CrMoCCl2 (space group P2/m) by r2SCAN+rVV10 -> cell volume per atom 16 Å³ per atom
cubic NaLiS (space group P2_13) by r2SCAN -> cell volume per atom 20 Å³ per atom
CaAl2Si2-type BaMg2As2 (space group P-3m1) by r2SCAN -> cell volume per atom 27 Å³ per atom
cubic TbOsGa3 (space group Pm-3m) by r2SCAN -> cell volume per atom 17 Å³ per atom; vs experiment: volume = 17.54 Å³/atom (diffraction)